In experiments on Ni2HfGa (Fm-3m), the volume is 13.81 Å³/atom (diffraction). With HSE06+D3, we obtain for Ni2HfGa in Fm-3m an atomic volume of 13.2 Å³ per atom.
As measured, UN (Fm-3m) has a = 4.88 Å (face-centred cubic). With rev-vdW-DF2, we obtain for UN in Fm-3m an a-axis lattice constant of 4.848 Å.
Measurements on GeIn2Li2S6 (Cc) find a = 12.165, b = 7.084, c = 12.131 Å (single crystal, 296 K, single-crystal diffraction, on the paper's own axes). With BLYP, we obtain for GeIn$_2$Li$_2$S$_6$ in Cc an a-axis lattice constant of 12.685 Å, a lattice parameter b of 7.398 Å, a cell parameter along the c axis of 12.641 Å and a β of 109.92 deg.
Experimentally, Al3Pd2Sm (P6/mmm) has a = 5.397, c = 4.199 Å (single crystal, 20 K, single-crystal neutron diffraction). Calculations on Al$_3$Pd$_2$Sm in P6/mmm with rev-vdW-DF2 yield an a-axis lattice constant of 5.409 Å and a cell parameter along the c axis of 4.219 Å.
With vdW-DF2, we obtain for BNaO$_8$Si$_3$ in P-1 a C33 of 120 GPa, a C44 of 58.3 GPa and a C66 of 38.1 GPa.
In experiments on B2Mn (P6/mmm), the formation enthalpy is -63.4 kJ/mol (at 298 K, by high-temperature solution calorimetry). Calculations on AlB2-type B$_2$Mn with optB88-vdW yield a heat of formation of -0.28 eV per atom.
In experiments on AgTe (Pnma), the volume is 25.74 Å³/atom (diffraction). Calculations on AgTe in Pnma with r²SCAN+D3 yield an atomic volume of 25.8 Å³ per atom.
With RPBE, we obtain for SmScO3 in Pnma a bulk elastic modulus of 148 GPa.
Calculations on MgCu2-type CePt$_2$ with MS2 yield a heat of formation of -1.05 eV per atom.
As measured, Se2Zr (P-3m1) has a = 3.77, c = 6.138 Å (octahedral coordination). Calculations on CdI2-type Se$_2$Zr with vdW-DF2 yield an a-axis lattice constant of 3.917 Å and a cell parameter along the c axis of 6.436 Å.
Calculations on PRbSe$_6$ in Pca2$_1$ with HSEsol yield a theoretical band-gap energy of 2.76 eV.
Measurements on Pb3Sc5 (P63/mcm) find a volume of 23.90 Å³/atom (diffraction). Calculations on Pb$_3$Sc$_5$ in P6$_3$/mcm with vdW-DF2 yield an atomic volume of 26.0 Å³ per atom.
In experiments on BrTl (Pm-3m), the refractive index is 2.418 (cubic, at 589 nm). With BLYP, we obtain for CsCl-type BrTl in Pm-3m (remark: of the electrons alone, at long wavelengths) a refractive index of 2.25 and a birefringence of 0.000.
Calculations on orthorhombic C$_2$Cr$_3$ with HSE06+D3 yield a Cr spin magnetic moment m$_s$ of 2.25 μ_B and a C spin magnetic moment m$_s$ of 0.18 μ_B.
Experimentally, RbSb (P212121) has a band gap of 0.88 eV. Calculations on RbSb in P212121 (on the r2SCAN+rVV10 structure) with TASK yield a theoretical smallest valence-to-conduction band separation at the same k-point of 1.44 eV.
With HSE06, we obtain for orthorhombic As$_2$O$_5$ a theoretical band-gap energy of 3.82 eV.
When BaB6 (Pm-3m) is measured, the formation enthalpy is -79.6 kcal/mol (298 K). Calculations on BaB6 in Pm-3m with vdW-DF2 yield a heat of formation of -0.47 eV per atom.
Experiment gives Mg4O9Ta2 (P-3c1) a highest zone-centre phonon of 823 cm⁻¹ (powder, 84 K, Raman scattering). With HSE06+D3, we obtain for corundum-type Mg$_4$O$_9$Ta$_2$ (remark: without LO-TO splitting) a highest phonon wavenumber at q = 0 (without LO–TO splitting) of 847 1/cm.
With PBE0, we obtain for orthorhombic N$_2$SiZn a theoretical band-gap energy of 5.56 eV.
When CCr2Ga (P63/mmc) is measured, a = 2.88, c = 12.61 Å. Calculations on CCr$_2$Ga in P6$_3$/mmc with r²SCAN0 yield an a-axis lattice constant of 2.986 Å and a cell parameter along the c axis of 13.023 Å.
Experiment gives Ta4AlC3 (P63/mmc) a bulk modulus of 260 GPa. Calculations on Ta4AlC3 in P63/mmc with PBE yield a bulk elastic modulus of 235 GPa.
In experiments on Ni2OTi4 (Fd-3m), a = 11.328 Å (X-ray and neutron powder diffraction). With vdW-DF-cx, we obtain for eta-Ni$_2$OTi$_4$ an a-axis lattice constant of 11.202 Å.
Measurements on PrRu4P12 (Im-3) find a = 8.052 Å (filled skutterudite). Calculations on cubic praseodymium ruthenium phosphide (PrRu₄P₁₂) in Im3̄, cubic with r²SCAN0 yield an a-axis lattice constant of 8.016 Å.
Experiment gives Hf (P63/mmc) a bulk modulus of 108.9 GPa (298 K). Calculations on α-Hf with PBE yield a bulk elastic modulus of 107 GPa.